Simulation summary

[HSE06] Te₃Tl₂ in Cc: calculated band gap = 0.9 eV [experiment: Te3Tl2 (C2/c): band gap = 0.7 eV (single crystal, conductivity and Hall effect)]
[HSE06] OsSb2 in Pnnm: a-axis lattice constant = 5.939 Å, cell length b = 6.690 Å, c-axis length = 3.209 Å [experiment: a = 5.912, c = 3.196 Å (on the paper's own axes)]